First-principles data

Task: estimate the DFT-r2SCAN result for Hg3BeS4 (Pmn2_1).
Answer: ΔHf -0.44 eV per atom

Q: What does the learned potential PET-MAD, at its own relaxed structure and not DFT's give for AlHfBO5 (P-1)?
A: The mean atomic volume of the MLFF-optimized structure is 9.67 Å^3/atom, the formation energy ΔEf with structures relaxed and evaluated by a machine-learned interatomic potential is -3.223 eV per atom and the ML-potential decomposition energy (negative if stable, all structures relaxed with the same potential) is 62 meV atom⁻¹.

Task: estimate the G0W0@r2SCAN result for double perovskite Ca2FeOsO6 (P2_1/c) (start: r²SCAN).
Answer: r2SCAN+G0W0 band gap 1.56 eV, G0W0/r2SCAN lowest spin-allowed direct bandgap 1.98 eV, CBM spin splitting (G0W0, r²SCAN starting point) 0.34 eV and exchange splitting of the valence band maximum from G₀W₀ on top of r²SCAN 0.87 eV
Experiment gives it a band gap of 1.2 eV.

Task: estimate the DFT-r2SCAN result for Mg3RuO5 (C2/m) (NSP calculation).
Answer: crystallographic density Dx 4.49 g/cm3, cohesive energy per atom 5.09 eV per atom and D(EF) 0.646 per eV per atom